DFT results

Task: estimate the revTPSS result for ZrTaTi2Si4 [No. 25] (at a pressure of 3 GPa).
Answer: density of states within about 0.2 eV of the Fermi level 0.530 states/eV per atom

Q: What does DFT (PBEsol) give for Cs2CdPbBr6 [No. 225]?
A: The hole mass (harmonic mean over directions) is 0.505 m_e.

Task: estimate the PET-MAD-S 1.6 (machine-learned potential) result for HfNbN2 [No. 123].
Answer: formation energy -1.5 eV per atom

Task: estimate the rev-vdW-DF2 result for V4SeTe7 [No. 156] (cell parameters taken from Mo4SeTe7).
Answer: mean distance to the nearest neighbour 2.663 Å and mean distance from the V site to its 6 nearest neighbours 2.673 Å

Task: estimate the DFT (PBEsol) result for Nb2VN3 [No. 164] (at a pressure of 6 GPa).
Answer: lattice constant a 3.008 Å, lattice constant c 7.400 Å, density 7.984 g/cm³, mean distance to the nearest neighbour 2.114 Å, shortest distance from V to its first shell of neighbours 2.061 Å and longest distance from V to its first shell of neighbours 2.061 Å

Measurements on unstrained Ge (Fd-3m) find a volume of 22.64 Å³/atom (298 K, diffraction).
Task: estimate the revPBE result for hexagonal-diamond Ge [No. 194] (ε_[11-20] = +1%, uniaxial).
Answer: volume 25 Å³ per atom

Q: What does DFT (r2SCAN) give for SiGeP2O [No. 4] (+1.5% biaxial strain parallel to (010), zero out-of-plane strain)?
A: The hole mass (harmonic mean over directions) is 0.857 m_e, the energy relative to the unstrained cell is 2.918 meV/atom and the mean in-plane stress, positive in tension is 1.731 GPa.

Task: estimate the PET-OMAD-S (machine-learned potential) result for KInSTe [No. 25] (remark: without LO-TO splitting).
Answer: highest zone-center phonon frequency 273 cm⁻¹

Task: estimate the DFT (PBEsol) result for Na2Be2AsSb [No. 187].
Answer: formation energy -0.2 eV per atom

In experiments on unstrained ZnS (8-layer polytype, P63mc), the volume is 19.71 Å³/atom (diffraction).
Q: What does DFT (r2SCAN) give for 8H-ZnS (ε_[0001] = +4.5%, uniaxial)?
A: The volume is 20 Å³ per atom.

When HfSe2 (P-3m1) at ambient pressure is measured, the band gap is 1.1 eV.
Task: estimate the DFT (PBE) result for HfSe2 [No. 137] (at a pressure of 1 GPa) (remark: doubtful: the gap is so narrow that the bands may be crossed or inverted).
Answer: theoretical band gap 0.1 eV

Task: estimate the PW91 result for VSnS3Se [No. 156].
Answer: density of states within about 0.2 eV of the Fermi level 0.444 states/eV per atom, spin polarisation near the Fermi level 71.29 % and largest spin moment on one atom 1.154 μB

Q: What does DFT (PBEsol) give for V2STe2 [No. 187] (treated as non-magnetic)?
A: The density of states within about 0.4 eV of the Fermi level is 1.032 states/eV per atom and the energy relative to the ferromagnetic start is 65.57 meV per V atom.

Task: estimate the HSE06@PBE result for Pb2HfSnO6 [No. 99].
Answer: theoretical smallest direct gap 3.728 eV

Task: estimate the DFT (LDA) result for ScInN2 [No. 123] (ε = +3.6% along [110], all other strain components zero).
Answer: theoretical smallest direct gap 0.657 eV

Task: estimate the PET-OMAD-S (machine-learned potential) result for Be3Zn3S4Se2 [No. 8] (ε_[001] = +0.5%, uniaxial).
Answer: volume 18 Å³ per atom

Q: What does PBE+U give for Cu4Co6SO12 [No. 42]?
A: The lattice constant a is 12.16 Å, the lattice constant b is 12.25 Å and the lattice constant c is 8.520 Å.

Q: What does DFT (PBEsol) give for WMo3N4 [No. 187]?
A: The volume is 10 Å³ per atom.

Task: estimate the DFT (LDA) result for InBPAs [No. 160] (cell parameters taken from GaBPAs).
Answer: density of states within about 0.2 eV of the Fermi level 0.215 states/eV per atom and mean Fermi velocity 4.223 10⁵ m/s

Q: What does PBE+U give for In2Ti3VO9 [No. 12]?
A: The volume is 14 Å³ per atom.

Task: estimate the SevenNet-0+D3(BJ) (machine-learned potential) result for ScGaAl2N4 [No. 111].
Answer: volume 12 Å³ per atom

Q: What does DFT (LDA) give for SiCO4 [No. 65]?
A: The volume is 7 Å³ per atom.

Q: What does DFT (PBEsol) give for TaNbO5 [No. 11] (sheared by +2.25% between the [100] and [010] axes)?
A: The hole mass (harmonic mean over directions) is 2.280 m_e, the energy relative to the unstrained cell is 1.256 meV/atom and the shear stress is 1.296 GPa.

In experiments on PbZr0.5Ti0.5O3 (alloy, P4mm), the refractive index is 2.54 (film, ellipsometry at 633 nm). In experiments on PbZr0.5Ti0.5O3 (perovskite, P4mm), the electronic permittivity is 5.64 (film, spectroscopic ellipsometry).
Task: estimate the DFT (PBEsol) result for Pb2ZrTiO6 [No. 25].
Answer: mean electronic relative permittivity 6.536 and long-wavelength refractive index (mean over directions) 2.557